Simulation summary

compound, symmetry, functional, remark, result, experimental value
Al6Sb4Te3, "Imm2, no. 44", HSE06, -, theoretical Eg^dir 1.58 eV, -
ordered GeSe0.75S0.25, "R3m, no. 160", HSE06, -, theoretical Eg^dir 0.52 eV, -
Li5Zn2Ni3In5O15, "C2, no. 5", HSE06, -, theoretical Eg^dir 3.35 eV, -
Cs2NaLiHfO4, "P-1, no. 2", HSE06, -, theoretical Eg^dir 4.58 eV; theoretical E_gap with SO coupling 4.52 eV; density ρ 4.89 g/cm3; formation energy with respect to competing phases 37 meV atom⁻¹, -
alpha-GeSe, "Pnma, no. 62", HSE06, -, theoretical Eg^dir 1.43 eV, "smallest direct gap 1.15 eV (single crystal, room-temperature absorption)"
AuAlSnTe4, "I-4, no. 82", HSE06+D3, -, theoretical Eg^dir 1.26 eV; density ρ 6.60 g/cm3; formation energy with respect to competing phases 38 meV atom⁻¹, -
NaMg7V2O9F, "P4/mmm, no. 123", HSE06, -, theoretical Eg^dir 3.49 eV, -
K2Ag2ThSe4, C2/m, HSE06, -, theoretical Eg^dir 1.87 eV, -
Cu9Cd3SnSb3S13, "P1, no. 1", HSE06, -, theoretical Eg^dir 2.01 eV; density ρ 4.96 g/cm3; formation energy with respect to competing phases 9 meV atom⁻¹, -
SrAg2SiSe4, "I-42m, no. 121", r²SCAN, -, theoretical Eg^dir 1.25 eV, -
Y2PtO5, "C2/m, no. 12", PBEsol, -, theoretical Eg^dir 1.72 eV; theoretical E_gap with SO coupling 1.36 eV, -
NaTlO2, "R-3m, no. 166", HSE06, -, theoretical Eg^dir 1.95 eV, -
Ac2O2(O2), C2/m, r²SCAN, -, theoretical Eg^dir 3.28 eV, -
KAlSn5, "P1, no. 1", HSE06, -, theoretical Eg^dir 1.17 eV, -
PtGeSe, P213, HSE06, -, theoretical Eg^dir 1.59 eV, -
SrNdGaGeO6, "P21, no. 4", HSE06, 4f levels left out, theoretical Eg^dir 4.27 eV, -